rock-salt InN / r2SCAN / mean atomic volume 12.7 Å3/atom; vs observed: InN (P63mc): volume 15.39 Å³/atom (diffraction)
TaV3Rh4 in I4/mmm / PET-OMat-S (machine-learned potential) / mean atomic volume 14.3 Å3/atom
intermetallic LaZrCo2Ga2 in P-3m1 / r2SCAN / mean atomic volume 18.6 Å3/atom
intermetallic WAg2Ni in P4/mmm / r2SCAN / mean atomic volume 15.3 Å3/atom
ordered Cd0.2Mg0.8S0.8Se0.2 in I-4m2 / PBEsol / mean atomic volume 23.7 Å3/atom
vanadium oxide (V2O) in P-3m1 / PBEsol / mean atomic volume 10.2 Å3/atom
SeO2 in Fdd2 / r2SCAN / mean atomic volume 14.0 Å3/atom; vs observed: SeO2 (P42/mbc): volume 14.65 Å³/atom (173 K, diffraction)
Pt in Fm-3m, +1% biaxial strain in the (110) plane / PET-OMAD-S (machine-learned potential) / mean atomic volume 15.1 Å3/atom; vs observed: unstrained Pt (Fm-3m): volume 15.08 Å³/atom (diffraction)
Rh3Ir in Pm-3m, +1.5% uniaxial strain along [001] / r2SCAN / mean atomic volume 13.9 Å3/atom
ordered In0.5Ga0.5As0.25P0.5Sb0.25 in P2, under biaxial strain of -2% in the (100) plane / PBEsol / mean atomic volume 24.9 Å3/atom
scandium rhodium copper boride (Sc2Rh4Cu2B) in I4/mmm / SevenNet-0 (machine-learned potential) / mean atomic volume 14.1 Å3/atom
VCu in P21/m / optPBE-vdW / mean atomic volume 12.7 Å3/atom
BaCaZnSb2 in Cmc21 / SevenNet-0 (machine-learned potential) / mean atomic volume 32.2 Å3/atom
zirconium gallium carbide (Zr2GaC) in R-3m / r²SCAN+rVV10 / mean atomic volume 16.7 Å3/atom
ordered Ga0.6Al0.4As0.8Sb0.2 in R3m / r2SCAN / mean atomic volume 24.1 Å3/atom
ordered Mg0.5Zn0.5O in Cmmm, under an applied pressure of 4.5 GPa / r2SCAN / mean atomic volume 11.9 Å3/atom
intermetallic HfRh4Zn2Ga in P4/mmm / PBEsol / mean atomic volume 14.0 Å3/atom
mercury phosphide (HgP2) in P-3m1 / LDA (remark: doubtful: it relaxed to a cell whose proportions differ from the given one's by over 8%) / mean atomic volume 20.2 Å3/atom
ordered Cs0.5Rb0.5VP2 in F-43m / HSE06 / mean atomic volume 31.8 Å3/atom
intermetallic CaIrGaZn in R3m / PET-OMAD-S (machine-learned potential) / mean atomic volume 20.3 Å3/atom
GaTeS in Cmcm, at 4.5 GPa / MACE-MPA-0 (machine-learned potential) / mean atomic volume 22.3 Å3/atom
hexagonal VB2 / rMS-RPBEl / mean atomic volume 7.9 Å3/atom; vs observed: volume 7.82 Å³/atom (diffraction)
zirconium tin nitride (ZrSn5N8) in R-3m / PBEsol / mean atomic volume 13.3 Å3/atom
Cs2OsO2F4 in C2/m, +2.4% uniaxial strain along [001] / SevenNet-l3i5 (machine-learned potential) / mean atomic volume 20.3 Å3/atom
KNaTeBr6 in P312 / PBEsol / mean atomic volume 36.0 Å3/atom
intermetallic HfNbCu in P4/nmm / HSE06 / mean atomic volume 17.4 Å3/atom
AgZnPO4 in I-4, under biaxial strain of -0.8% in the (001) plane / HSE06 / mean atomic volume 14.4 Å3/atom; vs observed: unstrained AgZnPO4 (P21/c): volume 14.08 Å³/atom (296 K, diffraction)
scandium niobium sulfide (ScNbS4) in P2/c / r2SCAN / mean atomic volume 20.4 Å3/atom
intermetallic MgYCu2Ga2 in P-3m1 / PBEsol / mean atomic volume 17.0 Å3/atom
Hf2N2S in P-3m1, at 4 GPa / OFR2 / mean atomic volume 13.7 Å3/atom
In7N3Sb4 in R3, at 2 GPa / PBEsol / mean atomic volume 23.6 Å3/atom
Y2CuAl3 in P3m1 / HSEsol / mean atomic volume 20.2 Å3/atom